First-principles data

According to r²SCAN, GaTiO3 [Pm-3m, no. 221] has a calculated band gap of 0.0 eV.
According to GGA-PBE, Ti4NbN5 [R-3m, no. 166] (+1.5% axial strain in the [11-20] direction) has a mean atomic volume of 10 Å^3/atom.
At the EAM (force field) level, Fe3PtNi2 [C2/m, no. 12] ((001) in-plane biaxial strain of +3%) shows a mean atomic volume of 11 Å^3/atom.
According to GGA-PBEsol, BaCoHfO4 [I4mm, no. 107] has a theoretical density of 8.050 g/cm^3, an average nearest-neighbor distance ⟨dNN⟩ of 2.048 Å, a length of lattice vector a of 3.707 Å, a lattice parameter c of 13.17 Å and a mean Co-site bond distance (CN = 4) of 1.855 Å.
According to PBE0@PBE, LaLuSi2O7 [C2, no. 5] (under +6.75% shear between [100] and [010]) has a calculated band gap of 7.5 eV.
As measured, In0.5Ga0.5N (alloy, wurtzite, P63mc) has a band gap of 1.75 eV (film, 295 K, optical absorption). At the optB88-vdW level, InGaN2 [R-3m] (at 16 GPa) shows a calculated band gap of 0.5 eV.
According to WC, ordered NaTa0.5Nb0.5O3 [Fm-3m, no. 225] has a mean atomic volume of 12 Å^3/atom.
According to LDA, W2Cu3Co3 [Amm2] has an electronic DOS in a window of about ±0.2 eV centered on the Fermi energy of 0.855 states/eV per atom.
At the PET-OMat-S (machine-learned potential) level, a free-standing 2D crystal of ordered GaSe0.5S0.5 (remark: without LO-TO splitting) shows a highest phonon wavenumber at q = 0 (without LO–TO splitting) of 321 1/cm.
According to SevenNet-l3i5 (machine-learned potential), a free-standing 2D crystal of InOCl (strained +2.4% along both in-plane axes) has a strain energy per atom of 9.667 meV/atom and an average in-plane stress (tensile positive) of 2.496 N/m.
According to GGA-PBEsol, K6BiSbO8 [P2, no. 3] has a K-site bond distance averaged over the first neighbor shell of 2.750 Å.
According to LDA (VWN), InAlSb2 [P-4m2] (remark: doubtful: it includes the strain energy of another functional's geometry) has a total energy with respect to the P3m1 structure of -9.36 meV/atom.
According to vdW-DF-cx, Ta2HfMoSe8 [P3m1] has an electronic DOS in a window of about ±0.4 eV centered on the Fermi energy of 0.438 states/eV per atom.
At the optB88-vdW level, Nb8CN7 [C2/m, no. 12] (remark: doubtful: it includes the strain energy of another functional's geometry) shows a formation energy of -1.4 eV/atom.
At the HSE06@PBE level, ordered In0.75Ga0.25Se [P3m1, no. 156] shows a calculated band gap of 1.0 eV.
According to PBE+D3(BJ), GaB3N3Sb [Pmm2] has a theoretical density of 4.261 g/cm^3, an average nearest-neighbor distance ⟨dNN⟩ of 1.592 Å, a length of lattice vector a of 2.860 Å, a unit-cell parameter b of 6.709 Å, a lattice parameter c of 5.400 Å and a mean Sb-site bond distance (CN = 3) of 2.028 Å.
According to LAK, KCuCrN2 [P-4m2, no. 115] (remark: doubtful) has an electronic DOS in a window of about ±0.2 eV centered on the Fermi energy of 0.301 states/eV per atom and a DOS spin polarization near EF of 100 %.
According to mBJ, BaSrTi2O6 [I4mm] (+1.5% shear strain between [001] and [100]) (remark: doubtful) has a directionally averaged hole effective mass (harmonic mean) of 1.478 mₑ.
According to r2SCAN+rVV10, Co3NiSi8 [Pm-3m] (-4.5% biaxial strain in the (110) plane) has an electronic DOS in a window of about ±0.4 eV centered on the Fermi energy of 0.245 states/eV per atom, a strain energy per atom of 65.25 meV/atom and an average in-plane stress (tensile positive) of -20.66 GPa.
At the GGA-PBEsol level, wurtzite MgTe [P63mc] (-3% biaxial strain in the (0001) plane) (remark: without LO-TO splitting) shows a highest phonon wavenumber at q = 0 (without LO–TO splitting) of 278 1/cm.
According to LDA, NiHI [P63/mmc, no. 194] (same cell size and shape as VHI) has a largest local magnetic moment (spin contribution) of 0.000 Bohr magnetons.
At the GGA-PBEsol level, Ta3V7Si6 [P-62m, no. 189] shows a formation energy of -0.6 eV/atom.
According to LDA, MnVAs2Br2 [Pm] (remark: doubtful) has an electronic DOS in a window of about ±0.2 eV centered on the Fermi energy of 0.620 states/eV per atom and a DOS spin polarization near EF of -11.32 %.
Experimentally, CsNC (Pm-3m) has a formation enthalpy of -27 kcal/mol (298 K). According to r²SCAN, CsNC [Amm2, no. 38] has a formation energy of -0.4 eV/atom.